First-principles data

Q: What does PBE give for WSe₃ (P-42₁m, #113)?
A: The hole mass (harmonic mean over directions) is 1.466 m_e.

Q: What does RPBE give for SrAg₂Si₂ (I4/mmm, #139) (biaxial ε∥ = +1%, (001) plane)?
A: The density of states within about 0.2 eV of the Fermi level is 0.305 states/eV per atom.

Q: What does PET-OMat-S (machine-learned potential) give for Ag₂InSn (P4/mmm, #123)?
A: The volume is 21.7 Å³ per atom.

Task: estimate the PBEsol result for NaCl-type SnTe.
Answer: volume 31.0 Å³ per atom
In experiments on it, the volume is 31.55 Å³/atom (diffraction).

Q: What does LDA give for SnPtS₄ (P-3m1, #164)?
A: The hole mass (harmonic mean over directions) is 1.165 m_e.

Task: estimate the MACE-MPA-0 (machine-learned potential) result for Hf5C2N3 (R-3m) (+2.4% biaxial strain in the (0001) plane).
Answer: energy relative to the unstrained cell 22.71 meV/atom and mean in-plane stress, positive in tension 12.16 GPa

Q: What does PBE give for BaSrMn₂O₆ (P-6m2, #187) ([1-100] axis strained uniaxially by +1.2%) (remark: not the ground state; doubtful: the gap is so narrow that the bands may be inverted)?
A: The mean electron effective mass is 0.84 electron masses.

Task: estimate the r²SCAN+rVV10 result for KRbAu2 (Fm-3m) (remark: doubtful: the gap is so narrow that the bands may be crossed or inverted).
Answer: theoretical band gap 0.07 eV